Calculated properties

HSE06+D3 predicts that ThIBr3 in C2/m has an atomic volume of 33.0 A^3/atom.

r²SCAN gives Hf2Cr2C3 in C2/m an atomic volume of 11.8 A^3/atom.

r²SCAN predicts that KNb2O5 in Cmmm has an atomic volume of 12.5 A^3/atom.

r²SCAN predicts that LaCuS2 in P21/c has an atomic volume of 20.8 A^3/atom. In the lab, it shows a volume of 20.70 Å³/atom (diffraction).

r²SCAN predicts that ScMgIr2 in Fm-3m has an atomic volume of 15.7 A^3/atom.

r2SCANh gives La9Ta2PoO21 in P1 an atomic volume of 15.3 A^3/atom.

r²SCAN gives Ru2PtAl4 in I4/mmm an atomic volume of 13.7 A^3/atom.

GGA-PBEsol gives Zr8AuAl2Pb4N4 in Pm an atomic volume of 18.8 A^3/atom.